Calculated properties

Formula	Space group	System	Method	V/N [Å³ per atom]	expt.
Sr2In2PAs	P-6m2	-	PBEsol	27	-
NiIrSi2	Pmm2, #25	-	optB88-vdW	13	-
GeF4	I-43m, #217	-	rVV10	15	volume = 16.50 Å³/atom (diffraction)
AuBiF4	I41/amd	-	r2SCAN	16	-
AgScS2	P3m1, #156	-	r2SCAN	21	-
ZrGe2	P21/m, #11	-	r2SCAN	18	ZrGe2 (Cmcm): volume = 17.78 Å³/atom (diffraction)
SrNi2Zn2	Fmmm	-	HSE06	18	-
half-Heusler TiPtGe	F-43m	+2% uniaxial strain along [001]	WC	18	-
Mg3ZnO4	Pm-3m	-	PET-OMat-S (machine-learned potential)	10	-
Ca2Ge3	C2/m	-	r2SCAN+rVV10	24	-
Ga2Hf	P6/mmm, #191	-	rMS-RPBEl	17	Ga2Hf (I41/amd): volume = 17.36 Å³/atom (diffraction)
V2Se	P4/nmm, #129	-	SCAN+rVV10	16	-